Calculated properties

crystal	symmetry	system	measured	method	remark	result
AlS8V4	F-43m, No. 216	-	-	DFT-PBE	-	cell volume per atom 17.6 Å³/atom
CaF3Rb	Pm-3m, No. 221	-	-	vdW-DF3-opt2	-	formation energy from the elements -3.63 eV atom⁻¹
hcp Ho	-	-	volume 31.12 Å³/atom (diffraction)	r2SCAN+D3	-	cell volume per atom 31.0 Å³/atom
wulfenite (MoO4Pb)	I41/a, No. 88	-	shear modulus 25.05 GPa (298 K, Hill average from single-crystal elastic constants, ultrasonic pulse), Young's modulus 66 GPa, Poisson's ratio 0.35, C11 109 GPa (wulfenite, 298 K), C12 68 GPa (ultrasound velocities), C13 52.8 GPa (experiment of Coquin 1971)	LAK	-	orientation-averaged shear modulus G 25.0 GPa; effective isotropic Young modulus Y 67.6 GPa; Poisson's ratio (polycrystalline average) 0.351; second-order elastic constant C11 110 GPa; second-order elastic constant C12 72.1 GPa; second-order elastic constant C13 56.5 GPa
rock-salt EuSe	Fm-3m, No. 225	-	zone-centre TO phonon 130 cm⁻¹ (cubic, 4.2 K, Raman scattering)	BEEF-vdW	-	TO phonon wavenumber at the Brillouin zone centre 120 cm⁻¹
PbCrO4	P21/c	-	-	DFT-r2SCAN	-	second-order elastic constant C44 26.7 GPa; second-order elastic constant C66 17.7 GPa
L10 MnPt	-	-	volume 14.66 Å³/atom (diffraction)	B3LYP	-	cell volume per atom 15.7 Å³/atom
C2K2MgO6	R-3m, No. 166	-	-	MS2	-	formation energy from the elements -1.93 eV atom⁻¹
O4SiZn2-I	-	-	a = 13.94, c = 9.31 Å (willemite)	DFT-PBE	-	a-axis lattice constant 14.133 Å; cell length c 9.407 Å
Hg2O4S	P2/c, No. 13	-	formation enthalpy -741.99 kJ/mol (298 K)	BEEF-vdW	-	formation energy from the elements -0.88 eV atom⁻¹
A15 GeV3	-	-	volume 13.48 Å³/atom (diffraction)	B3LYP	-	cell volume per atom 13.7 Å³/atom
A15 Mo3Si	-	-	C44 130 GPa (single crystal, nanoindentation)	BLYP	-	second-order elastic constant C33 398 GPa; second-order elastic constant C44 87.7 GPa; second-order elastic constant C66 87.7 GPa
Se3Zr	P21/m, No. 11	on the r2SCAN+rVV10 structure	-	G₀W₀@r2SCAN	-	theoretical min. direct gap 1.56 eV
Na2O2	P-62m, No. 189	-	volume 12.48 Å³/atom (diffraction)	r2SCANh	-	cell volume per atom 12.0 Å³/atom
BaMn2Sb2	I4/mmm, No. 139	-	ordered moment 3.83 μB (for Mn, at 6 K, by neutron diffraction, on a single crystal)	r2SCANh	-	Mn spin moment 4.34 Bohr magnetons
In2BP3O12	P63/m	on the r2SCAN structure	-	DD-RSH-CAM with spin-orbit coupling	-	theoretical E_gap 8.67 eV
fcc Pb	-	-	a = 4.95 Å (polycrystal, 298 K, X-ray powder diffraction)	r2SCAN0	-	a-axis lattice constant 4.963 Å
K3NaSe8Sn3	P4/nbm, No. 125	-	K3NaSe8Sn3 (tetragonal): band gap 2.2 eV	DFT-HSE06	-	theoretical E_gap 2.46 eV
rock-salt SSm	-	4f electrons in the valence	volume 23.15 Å³/atom (diffraction)	r2SCANh	-	cell volume per atom 25.9 Å³/atom
LiMgO4V	Cmcm, No. 63	-	-	PBE+U	-	formation energy from the elements -2.65 eV atom⁻¹
rock-salt FNa	-	-	bulk modulus 46.5 GPa (ultrasonic)	r2SCAN+D4	-	bulk elastic modulus 55 GPa
rock-salt BaTe	-	-	a = 7 Å (cF8)	B3LYP	-	a-axis lattice constant 7.158 Å
C15 TaV2	Fd-3m	-	shear modulus 47.8 GPa (10 K, resonant ultrasound spectroscopy), Poisson's ratio 0.375 (300 K, resonant ultrasound spectroscopy); TaV2 (alloy, Im-3m): Young's modulus 143.8 GPa (295 K, resonant ultrasound spectroscopy)	revTPSS	-	orientation-averaged shear modulus G 39.2 GPa; effective isotropic Young modulus Y 111 GPa; Poisson's ratio (polycrystalline average) 0.413; second-order elastic constant C11 278 GPa; second-order elastic constant C12 181 GPa; second-order elastic constant C13 181 GPa
Ba2O18Te3V4	C2/c, No. 15	-	-	revPBE+D3	-	a-axis lattice constant 19.924 Å; b 5.571 Å; cell length c 14.815 Å; unit-cell angle β 98.69 degrees
Mg3(BO3)2	Pnnm	-	refractive index 1.652 (single crystal, at 589 nm, least principal value)	revPBE+D3	of the electrons alone, at long wavelengths	n 1.70; refractive index anisotropy (Δn) 0.0232
γ′-Fe4N	-	-	formation enthalpy -2.6 kcal/mol (298 K)	MS2	-	formation energy from the elements 0.00 eV atom⁻¹
AlCTa2 MAX phase	P63/mmc, No. 194	-	-	PBEsol, harmonic, on the crystal relaxed again in that	without LO-TO splitting	highest Γ-point phonon frequency 681 cm⁻¹
CaTa4O11	P6322	-	-	DFT-PBE	of the electrons alone, at long wavelengths	n 2.27; refractive index anisotropy (Δn) 0.0613
Bi2MnTe4	R-3m, No. 166	-	volume 31.69 Å³/atom (diffraction)	DFT-PBEsol	-	cell volume per atom 30.4 Å³/atom
Al4W	Cm, No. 8	-	-	optB86b-vdW	-	formation energy from the elements -0.15 eV atom⁻¹
pyrochlore O7Ti2Y2	Fd-3m, No. 227	-	C44 97.2 GPa (at room temperature, by resonant ultrasound spectroscopy, on a single crystal)	r2SCANh	-	second-order elastic constant C33 374 GPa; second-order elastic constant C44 109 GPa; second-order elastic constant C66 109 GPa
CdI2-type Se2Zr	-	-	-	HSE06+D3	the highest of several in any direction	LO phonon frequency at Γ 282 cm⁻¹